crystal, symmetry, system, method, remark, maximum zone-center phonon frequency (no LO-TO splitting) [cm-1], measured
La4PtIn3, Pmm2, -, r2SCAN, without LO-TO splitting, 146, -
MgCd3S3Se, P3m1, at 2 gigapascals, r2SCAN, without LO-TO splitting, 333, -
Cd3STe2, Imm2, "-3% biaxial strain in the (001) plane, other dimensions held", PBEsol, without LO-TO splitting, 289, -
β-Si3N4, P63/m, at 9 gigapascals, r2SCAN, without LO-TO splitting, 1110, Si3N4 (P63/m) at ambient pressure: highest zone-centre phonon 1047 cm⁻¹ (Raman)